Simulation summary

Zr3AlC2 MAX phase (P63/mmc), Zn substituting for Al, 1 in 6
functional: r2SCAN meta-GGA
substitutional energy: 0.75 eV

V3B2 (P4/mbm), Li substituting for V (12-fold site), 1 in 18
functional: HISS
density of states within about 0.4 eV of the Fermi energy: 0.262 states/eV per atom

Ti₂WGa₂ (P4/mbm)
functional: r2SCAN meta-GGA
density of states within about 0.4 eV of the Fermi energy: 0.584 states/eV per atom

Cd4Sn5GeO16 (P-1)
functional: DD-RSH-CAM+SOC
calculated largest Eg near the Fermi energy: 4.078 eV
calculated ε(lowest unoccupied) − ε(highest occupied): 4.078 eV

Ga₈PAs₄Sb₃ (Cm)
functional: r2SCAN meta-GGA
lattice constant a: 26.92 Å
unit-cell parameter b: 4.115 Å
lattice constant c: 7.129 Å

Sc₃MnAl₃Si₂ (P31m), Sb-on-Si substitution (SbSi), 1 of 6 replaced
functional: HSE06 hybrid DFT
remark: not the ground state; doubtful
net spin magnetic moment per cell: 7.964 μ_B

Zr₃RhN (Cmcm)
functional: DFT (PBEsol)
lowest zone-center optical phonon frequency (negative if imaginary): 100.9 cm^-1

In₃Ga₂AlP₄Sb₂ (Cm)
functional: DFT (PBEsol)
E_f: -0.16 eV atom⁻¹

K₃BP₂ (C2/c), (1 1 0) facet, 6.2 Å thick film
functional: HSE06 hybrid DFT
VBM depth below vacuum: 3.22 eV

Na₂H₄BO₄Cl (P4/nmm), I-on-Cl substitution (ICl), 1 of 4 replaced
functional: HSE12
calculated largest Eg near the Fermi energy: 6.695 eV
calculated ε(lowest unoccupied) − ε(highest occupied): 6.695 eV

CaMnSb2 (P4/nmm), (101) surface, 7.9 Å film
functional: DFT (PBEsol)
remark: not the ground state
magnetic moment: 0.56 μB/atom

Sr₄Zr₄O₁₁ (P1), neutral Zr vacancy defect (VZr) (site 3 of 4), 38-atom host supercell, chemical potentials taken from the elemental phases
functional: DFT (PBEsol)
formation enthalpy: 1.47 eV

LaBS3 (P21/m), (100) surface, 5.0 Å film
functional: r2SCAN meta-GGA
calculated energy gap: 2.29 eV
measured: bulk LaBS3 (Pna21): band gap = 3.18 eV

TaRhCu4 (F-43m)
functional: PET-OMAD-S (machine-learned potential)
bulk elastic modulus: 206 GPa

calcium stannate (CaSnO₃) (P2₁/c)
functional: HSE06 hybrid DFT
calculated largest Eg near the Fermi energy: 4.187 eV
calculated ε(lowest unoccupied) − ε(highest occupied): 4.187 eV
measured: CaSnO3 (orthorhombic perovskite, Pnma): band gap = 4.4 eV

Li3As (P63/mmc), (0001) surface, 15.6 Å film
functional: evGW0@r2SCAN
calculated min. direct gap: 2.574 eV

MgAu₆ (P4/mmm), In-on-Au substitution (InAu) (8-fold site), 1 of 24 replaced
functional: HISS
density of states within about 0.4 eV of the Fermi energy: 0.245 states/eV per atom

Au₂SnS₂Te (Cmc2₁)
functional: PET-OMAD-S+D3(BJ) (machine-learned potential)
remark: doubtful: it relaxed to a cell whose proportions differ from the given one's by over 8%
E_f: -0.08 eV atom⁻¹

Ba₂Ag₂S₂Se (P1̄), Te-on-S substitution (TeS), 1 of 10 replaced
functional: r2SCAN+D4
calculated largest Eg near the Fermi energy: 1.439 eV
calculated ε(lowest unoccupied) − ε(highest occupied): 1.439 eV

Rb₄In₂S₅ (P1̄), Zn-on-In substitution (ZnIn) (site 2 of 2), 1 of 8 replaced
functional: DFT (PBEsol)
substitutional energy: 1.32 eV

Ca₆AlFeO₂ (Fm3̄m)
functional: r2SCAN-L
density of states within about 0.4 eV of the Fermi energy: 0.757 states/eV per atom
spin polarization ratio near the Fermi energy: -67.80 %
largest atomic spin magnetic moment: 2.636 μ_B
ΔH_mix relative to Ca₃AlO (Pm3̄m) and Ca₃FeO (Pm3̄m): -29.54 meV/atom

ScCuOS (R3̄m), (112̄0) facet, 9.0 Å thick film
functional: BEEF-vdW
remark: doubtful: it includes the strain energy of another functional's geometry
surface energy σ: 0.69 J m⁻²

Cd₆SSe₄Te (C2)
functional: r2SCAN+SOC
effective mass of electrons: 0.10 m_e

Y₃NiZn₂Al₃ (P6̄2m), neutral Y vacancy defect (VY), 27-atom host supercell, chemical potentials taken from the elemental phases
functional: WC
remark: doubtful: it includes the strain energy of another functional's geometry
formation enthalpy: 3.78 eV

Pb₅CdSe₃Te₃ (P1), neutral Te antisite on the Pb site (TePb) (next to 5 Se and 1 Te), 24-atom host supercell, chemical potentials taken from the elemental phases
functional: AM05
remark: doubtful: it includes the strain energy of another functional's geometry
formation enthalpy: 1.52 eV

NbMo₆ (R3̄), (101̄0) facet, 6.8 Å thick film
functional: r2SCAN meta-GGA
surface energy σ: 3.20 J m⁻²

Fe₃Co₂Ni₇ (C2), (0 0 1) facet, 18.1 Å thick film
functional: BEEF-vdW
magnetic moment: 1.31 μB/atom

LaSnSe (P4/nmm), neutral Se antisite on the Sn site (SeSn), 24-atom host supercell, chemical potentials taken from the elemental phases
functional: r2SCAN meta-GGA
remark: doubtful
formation enthalpy: -1.15 eV

L21 NbNi₂Sn, (1 1 0) facet, 6.5 Å thick film
functional: HSE06 hybrid DFT
calculated energy gap: 0.00 eV
measured: bulk NbNi2Sn (Heusler, Fm-3m): band gap = 0 eV (a metal, no gap)

RuRhZnSn (F4̄3m), (1 1 0) facet, 6.5 Å thick film
functional: r2SCAN+rVV10
density of states within about 0.2 eV of the Fermi energy: 0.604 states/eV per atom

ScRhCuAl (F-43m), (110) surface, 8.7 Å film
functional: r2SCAN meta-GGA
WF: 3.97 eV

AgCuSb (I4/mmm), (1 0 0) facet, 6.3 Å thick film
functional: DFT (PBEsol)
density of states within about 0.2 eV of the Fermi energy: 0.424 states/eV per atom